Calculated properties

Compound & Space group & System & Method & Remark & Result & expt. \\
\hline
zinc-blende CdTe & F-43m & - & DFT-PBE & - & volume 36.4 Å³/atom & volume 34.01 Å³/atom (diffraction) \\
cubic Mg₃OSn & Pm-3m, cubic & - & DFT-PBE & - & volume 16.9 Å³/atom & - \\
hexagonal La2O3 & P-3m1 & +2% uniaxial strain along [0001] & DFT-PBE & - & energy relative to the unstrained cell 1.726 meV/atom; uniaxial stress, positive in tension 1.837 GPa & - \\
rhombohedral BiLi₂NbO₆ & R-3, rhombohedral & - & DFT-PBEsol & - & calculated smallest direct gap 1.562 eV & - \\
cubic AgBaLaO₆Te & F-43m, cubic & - & r²SCAN+D4 & doubtful & hole mass (harmonic mean over directions) 0.763 m_e & - \\
trigonal ordered Cd₀.₂₅Zn₀.₇₅S₀.₅Se₀.₅ & P3m1, trigonal & [1-100] axis strained uniaxially by +2.4% & DFT-PBE & - & volume 23.4 Å³/atom & - \\
TiBiO3 & R-3 & - & PBE+D3(BJ) & - & elastic constant C33 59.31 GPa; elastic constant C44 24.31 GPa; Poisson's ratio (Hill average) 0.181 & - \\
trigonal C₂Ge₂HfSi₃ & P3m1, trigonal & - & vdW-DF-cx & - & energy of formation 0.07 eV/atom & - \\